With PBEsol, we obtain for calcite-type GaBO3 [R-3c] (+2% biaxial strain in the (10-10) plane) an atomic volume of 8.8 Å^3/atom. In experiments on unstrained GaBO3 (R-3c), the volume is 8.53 Å³/atom (100 K, diffraction). With HSE06, we obtain for a sheet of TiSeTe a theoretical direct band gap of 1.337 eV. Calculations on BC2O [Pmm2] with PBEsol yield an atomic volume of 9.4 Å^3/atom. Calculations on Nb2O5 [Pmm2] (+1.5% biaxial strain in the (001) plane) with HSE06@PBE yield a theoretical direct band gap of 3.867 eV. Experimentally, unstrained Nb2O5 (orthorhombic T-phase, Pbam) has a band gap of 3.42 eV (powder, UV-vis spectroscopy). Calculations on RhCo$_{3}$ [P$\bar{6}$m2, No. 187] with PBE yield a net spin moment of 1.42 μ_B/atom. Calculations on Ba$_{2}$ZrTiO$_{6}$ [Pmm2, No. 25] with WC (remark: doubtful) yield a hole effective mass (harmonic mean over directions) of 1.253 m0. With PBEsol, we obtain for Al$_{6}$N$_{5}$As [P3m1, No. 156] a formation enthalpy of -1.16 eV atom⁻¹. With PET-MAD-S 1.6 (machine-learned potential), we obtain for Cd$_{3}$PSb [Pmm2, No. 25] a bulk modulus of 46 GPa. With rVV10, we obtain for berndtite (SnS$_{2}$) [P$\bar{3}$m1, No. 164] a ρ of 4.291 g/cm^3, an average distance from each atom to its closest neighbor of 2.624 Å, a lattice parameter a of 3.742 Å, a length of lattice vector c of 5.835 Å and an average distance from the Sn site to its 6 nearest neighbors of 2.624 Å. Experimentally, SnS2 (P-3m1) has a density of 4.5 g/cm³ (berndtite, synthetic) and a = 3.645 Å (CdI2 type (C6)). With PBE, we obtain for SnSrHf$_{2}$O$_{6}$ [P4/mmm, No. 123] (pressure: 3 GPa) a bulk modulus of 178 GPa. With PBEsol, we obtain for tetragonal ZrO$_{2}$ an ε$_{s}$ of 50.0. When it is measured, the static permittivity is 26 (tetragonal, ceramic, 298 K, at 100 kHz). Calculations on ScBi$_{2}$GaO$_{6}$ [R$\bar{3}$, No. 148] ((0001) in-plane biaxial strain of -1%) with PBEsol yield a strain-induced change in total energy of 2.736 meV per atom and a mean in-plane stress σ$_{∥}$ (positive = tensile) of -3.328 GPa. With HSE06@PBE, we obtain for ordered W$_{0.5}$Mo$_{0.5}$O$_{3}$ [Imma, No. 74] a theoretical E$_{g}$ of 1.80 eV. With SevenNet-0 (machine-learned potential), we obtain for Sc$_{2}$GaN$_{3}$ [P$\bar{3}$m1, No. 164] (using the Sc$_{2}$AlN$_{3}$ cell parameters) a modulus of rigidity (Hill average) of 111.9 GPa, a Hill-averaged Young's modulus of 292.8 GPa, a second-order elastic constant C$_{11}$ of 404.9 GPa, a second-order elastic constant C$_{12}$ of 188.9 GPa, a second-order elastic constant C$_{13}$ of 169.7 GPa and a second-order elastic constant C$_{33}$ of 420.5 GPa. Calculations on ordered VS$_{0.5}$Se$_{1.5}$ [P3m1, No. 156] with LDA yield a N(E) within ~0.2 eV of E$_{F}$ of 0.768 states/eV per atom, a spin polarization P close to the Fermi level of -14.34 % and a largest on-site spin moment of 0.602 Bohr magnetons. Calculations on a sheet of ordered W$_{0.5}$Mo$_{0.5}$S$_{2}$ (both in-plane lattice constants changed by +0.75%) with PBEsol yield a CBM depth below vacuum of 4.15 eV.